Simulation summary

CaMg2AlN3 (calcium magnesium aluminum nitride) (space group P63/mmc, No. 194) by HSE06 → calculated smallest valence-to-conduction band separation at the same k-point 2.34 eV [experimental value: band gap 3.54 eV (hexagonal layered, split Al site, powder, 300 K, diffuse reflection spectroscopy)]
MgMn2O4 (magnesium manganese oxide) (space group Imma, No. 74) by r²SCAN+U → V/N 10.6 A^3/atom [experimental value: MgMn2O4 (I41/amd): volume 10.88 Å³/atom (diffraction)]
Ni5Pd6S2 (space group I-4m2) by r²SCAN (remark: the magnetic order is undecided) → total magnetic moment per atom 0.17 Bohr magnetons per atom
ZnAl2S4 (zinc aluminum sulfide) (space group R3m, No. 160) by r²SCAN → V/N 19.7 A^3/atom [experimental value: ZnAl2S4 (Fd-3m): volume 17.88 Å³/atom (diffraction)]